Q: What does HSE06@PBE give for tetragonal Sr2PbO4 in I4/mmm (external pressure of 4 GPa)?
A: The computed smallest direct gap is 3.136 eV.
When Sr2PbO4 (Pbam) is measured, the optical gap is 1.75 eV (roughly, at room temperature, by diffuse reflectance, on a powder).

Task: estimate the PBE result for trigonal GaB2N2P in P3m1 (at the lattice parameters of AlB2N2P).
Answer: computed smallest direct gap 1.360 eV

Q: What does PBE give for orthorhombic ordered In0.4Ga0.6P0.8As0.2 in Imm2 (biaxially strained by -1.6% in the (010) plane)?
A: The computed smallest direct gap is 0.732 eV.

Q: What does HSE03 give for a sheet of W3Se5S?
A: The computed smallest direct gap is 1.915 eV.

Q: What does HSE06@PBE give for In5GaAl2N8 in Cm (-2.4% biaxial strain in the (001) plane)?
A: The computed smallest direct gap is 1.589 eV.

Task: estimate the PBE0@PBE result for tetragonal Ge2Si in I-4m2 (biaxially strained by -1% in the (110) plane).
Answer: computed smallest direct gap 1.472 eV

Q: What does RPBE give for monoclinic Ba2LaNbO6 in C2/m?
A: The computed smallest direct gap is 3.085 eV.

Task: estimate the LDA result for w-BN (uniaxially strained by -1.2% along [1-100]).
Answer: computed smallest direct gap 8.317 eV
As measured, BN (hexagonal (h-BN), P63/mmc) has a smallest direct gap of 6.45 eV (film, doped, 300 K, photocurrent excitation spectroscopy).

Task: estimate the r²SCAN result for cubic antiperovskite Ba3NAs (uniaxially strained by +0.5% along [111]).
Answer: computed smallest direct gap 0.223 eV

Q: What does HSE06 give for tetragonal Ba2CaMoO6 in I4/m?
A: The computed smallest direct gap is 3.496 eV.

Task: estimate the r²SCAN result for trigonal ordered CuCl0.5Br0.5 in P3m1.
Answer: computed smallest direct gap 0.927 eV

Q: What does LDA give for orthorhombic SnWO5 in Pmm2?
A: The computed smallest direct gap is 1.430 eV.

Q: What does HSE06 give for cryolite-type Na3ScCl6 (biaxially strained by -1.6% in the (001) plane)?
A: The computed smallest direct gap is 5.730 eV.

Q: What does HSE06 give for orthorhombic ZrSnO4 in Cmmm?
A: The computed smallest direct gap is 3.849 eV.

Task: estimate the HSE06 result for layered perovskite KLaTiO4.
Answer: computed smallest direct gap 4.159 eV
Experiment gives it a band gap of 4.09 eV (powder).

Task: estimate the PBE result for trigonal InBN2 in P3m1.
Answer: computed smallest direct gap 0.868 eV

Q: What does PBE give for WGePbO6 in P2 (at 0.5 GPa)?
A: The computed smallest direct gap is 3.492 eV.

Task: estimate the HSE06 result for trigonal SnPBr in P3m1 (at the lattice parameters of SnAsBr).
Answer: computed smallest direct gap 1.707 eV

Q: What does RPBE give for Ba2HfZrO6 in P4/mmm?
A: The computed smallest direct gap is 3.432 eV.

Task: estimate the PBE result for monoclinic GeSiN2O in Cc.
Answer: computed smallest direct gap 3.655 eV

Task: estimate the HSE06@PBE result for monoclinic ordered Hf0.5Zr0.5O2 in P21 (biaxially strained by +3% in the (010) plane).
Answer: computed smallest direct gap 6.153 eV

Task: estimate the PBE result for hexagonal ordered ScGa0.5Al0.5O3 in P-6m2 (uniaxially strained by +1.6% along [0001]).
Answer: computed smallest direct gap 3.340 eV

Q: What does HSE06@PBE give for rutile MgF2 in P42/mnm (+1% biaxial strain in the (001) plane)?
A: The computed smallest direct gap is 9.276 eV.
As measured, unstrained MgF2 (P42/mnm) has a band gap of 12.2 eV.

Q: What does HSE06 give for orthorhombic GaAlAsBi in I212121?
A: The computed smallest direct gap is 0.546 eV.

Q: What does HSE06@PBE give for α-Si3N4 in P31c?
A: The computed smallest direct gap is 6.166 eV.
Experiment gives Si3N4 (P31c) an optical gap of 5.6 eV (powder, diffuse reflectance edge).

Q: What does LDA give for trigonal ordered Mg0.25Cd0.5Zn0.25S in P3m1?
A: The computed smallest direct gap is 1.556 eV.

Task: estimate the PBE0 result for BaSrTi2O6 in P4mm (-1.2% uniaxial strain along [100]).
Answer: computed smallest direct gap 4.612 eV
In the lab, BaSrTi2O6 (alloy, Pm-3m) shows a smallest direct gap of 3.96 eV (film, optical transmittance).

Task: estimate the LDA result for trigonal PbSiN2 in P3m1.
Answer: computed smallest direct gap 1.069 eV

Task: estimate the HSE06 result for orthorhombic ordered MoS0.5Se1.5 in Pmn21 (biaxially strained by -0.8% in the (001) plane).
Answer: computed smallest direct gap 1.703 eV

Q: What does PBE0@PBE give for trigonal PbCdSeTe in P3m1?
A: The computed smallest direct gap is 2.619 eV.

Task: estimate the SCAN result for orthorhombic CsCu2I3 in Cmcm (+2.25% equibiaxial strain in (010), other strain components zero).
Answer: computed smallest direct gap 2.439 eV

Q: What does PBEsol give for Sc3InGaN5 in I4mm (+1% uniaxial strain along [001])?
A: The computed smallest direct gap is 0.427 eV.